DFT results

When scheelite-type BaWO$_4$ is calculated with DFT-LDA, the average volume per atom is 15.9 A^3/atom.
We ran GGA-PBEsol on rhombohedral ordered Mg$_{0.5}$Zn$_{0.5}$S (#160) and found that its average volume per atom is 20.8 A^3/atom.
We ran r2SCAN+SOC on MgHgSe2 (P-4m2) (+3.6% biaxial strain in the (001) plane, other dimensions held) and found that its computed smallest direct gap is 0.772 eV.
When rhombohedral Zr$_2$AuAl$_3$ intermetallic (#166) is calculated with GGA-PBEsol, the resistivity ρ at 300 K is 48.4 μΩ cm.
When orthorhombic In$_2$Ga$_4$PAs$_5$ (#25) is calculated with GGA-PBEsol, the frequency of the lowest Γ-point optical mode (negative values denote imaginary frequencies) is 46.96 cm^-1.
When monoclinic Sr$_2$CrNbO$_6$ (strontium chromium niobium oxide) (#12) is calculated with r²SCAN (remark: not the ground state), the average electron effective mass is 0.63 m₀.
When IrPtCu (P4/nmm) is calculated with r²SCAN, the ΔE$_f$ is -0.05 eV atom⁻¹.
When Sc2NbVO7 (Cm) is calculated with HSE, the average volume per atom is 13.5 A^3/atom.
When orthorhombic GaAl$_2$N$_3$ (gallium aluminum nitride) (#44) is calculated with r²SCAN, the frequency of the lowest Γ-point optical mode (negative values denote imaginary frequencies) is 220.5 cm^-1, the mean κ$_{lat}$ (T = 300 K) is 113.9 W/m·K and the Tr(κ$_L$)/3 at room temperature with zero isotopic mass variance is 119.4 W/m·K.
When rhombohedral SnTe (tin telluride) (#160) is calculated with PET-OMAD-S (machine-learned potential), the average volume per atom is 31.0 A^3/atom. Measurements on SnTe (Fm-3m) find a volume of 31.11 Å³/atom (diffraction).
We ran r2SCAN+D3(BJ) on SrZnPtO4 (P2/m) (remark: doubtful) and found that its m$_h$* (harmonic average over directions) is 1.117 m₀.
We ran r²SCAN on rhombohedral GdAgO$_2$ (gadolinium silver oxide) (#166) (remark: without LO-TO splitting) and found that its highest-frequency Γ mode without LO–TO splitting is 599 cm^-1.
When tetragonal VNi$_2$Ga intermetallic (#123) is calculated with r2SCAN+rVV10, the average volume per atom is 11.7 A^3/atom. When VNi2Ga (Fm-3m) is measured, the volume is 12.23 Å³/atom (diffraction).
We ran r²SCAN on trigonal Pb$_3$Sn$_3$S$_2$Se$_4$ (#164) and found that its a is 4.262 Å, its lattice parameter c is 20.92 Å, its ρ is 6.851 g/cm^3, its mean distance to the closest neighbouring atom is 3.000 Å, its minimum first-shell coordination distance d$_{min}$ of Pb is 2.990 Å and its longest Pb bond length in the first coordination shell is 3.082 Å.
When tetragonal Ba$_4$AsTe$_2$I (#139) (using the Ba$_4$SbTe$_2$I cell parameters) is calculated with r²SCAN, the mean distance to the closest neighbouring atom is 3.413 Å and the average of the 6 shortest interatomic distances from the As site is 3.422 Å.
We ran MACE-MPA-0 (machine-learned potential) on HfSi6C2Ge5 (R3m) (remark: without LO-TO splitting) and found that its highest-frequency Γ mode without LO–TO splitting is 648 cm^-1.
When BiScO3 (R-3) is calculated with rVV10 (remark: without LO-TO splitting), the highest-frequency Γ mode without LO–TO splitting is 555 cm^-1.
When tetragonal Ni$_5$Al$_4$Si (nickel aluminum silicide) (#123) is calculated with r²SCAN, the frequency of the lowest Γ-point optical mode (negative values denote imaginary frequencies) is 96.44 cm^-1.
We ran HSE12 on PdNi2Sn4 (R-3m) (at 8 GPa) and found that its average DOS within approximately ±0.2 eV of the Fermi level is 0.234 states/eV per atom.
When tetragonal HfNi$_2$Si$_2$ (hafnium nickel silicide) (#139) (uniaxially strained by -1% along [001]) is calculated with GGA-PBEsol, the phonon-limited basal-plane resistivity at room temperature is 15.21 μΩ cm, the ρ$_{ph}$(300 K) along c is 8.566 μΩ cm, the electron-phonon coupling parameter is 0.299 and the 300 K electron mean free path is 8.653 nm.
When tetragonal Pb$_2$AlTaO$_6$ (lead aluminum tantalum oxide) (#123) is calculated with GGA-PBEsol, the frequency of the lowest Γ-point optical mode (negative values denote imaginary frequencies) is 21.08 cm^-1, the average electronic part of the relative permittivity is 6.737 and the static refractive index n(0) averaged over directions is 2.595.
We ran DFT-LDA on SbSBr (C2/m) (at 2 GPa) and found that its average volume per atom is 23.9 A^3/atom. As measured, SbSBr (Pnma) at ambient pressure has a volume of 26.75 Å³/atom (diffraction).
We ran HSE on rhombohedral CdGaSbSe (#160) (biaxially strained by -3% in the (0001) plane) and found that its a is 4.205 Å, its lattice parameter c is 21.73 Å, its ρ is 5.732 g/cm^3, its mean distance to the closest neighbouring atom is 2.542 Å, its minimum first-shell coordination distance d$_{min}$ of Sb is 2.596 Å and its longest Sb bond length in the first coordination shell is 2.785 Å.
We ran r²SCAN on orthorhombic Ba$_2$Zn$_4$AlGaGe$_2$ (#38) and found that its ΔE$_f$ is -0.40 eV atom⁻¹.
We ran GW (G0W0@r2SCAN) on orthorhombic Li$_3$PSe$_4$ (#31) and found that its computed smallest direct gap is 3.672 eV.
When cubic ordered Ba$_{0.75}$Ca$_{0.25}$Se (#221) is calculated with OFR2, the average volume per atom is 33.1 A^3/atom.
We ran PET-OMAD-S (machine-learned potential) on orthorhombic AlWN$_3$ (aluminum tungsten nitride) (#40) and found that its average volume per atom is 13.0 A^3/atom.
When monoclinic In$_2$CuGa$_3$O$_6$ (indium copper gallium oxide) (#12) (biaxially strained by +3% in the (001) plane) is calculated with MACE-MPA-0 (machine-learned potential), the E$_{strain}$ is 18.58 meV per atom and the average in-plane normal stress (+ tensile, − compressive) is 7.228 GPa.
When monoclinic BiSb$_3$SeTe$_5$ (#8) is calculated with r2SCAN+rVV10 (remark: without LO-TO splitting), the highest-frequency Γ mode without LO–TO splitting is 173 cm^-1.
We ran MN15 on orthorhombic ordered InP$_{0.75}$Sb$_{0.25}$ (#38) (remark: doubtful: the run may have ended in a false, metastable or unconverged electronic or spin state) and found that its computed smallest direct gap is 0.408 eV.
We ran SevenNet-0 (machine-learned potential) on tetragonal Li$_2$HgPbO$_4$ (lithium mercury lead oxide) (#121) (remark: doubtful: it relaxed to a cell whose proportions differ from the given one's by over 8%) and found that its ΔE$_f$ is -1.15 eV atom⁻¹.
When orthorhombic Ba$_2$Zn intermetallic (#38) is calculated with HSE, the computed bandgap energy is 0.00 eV.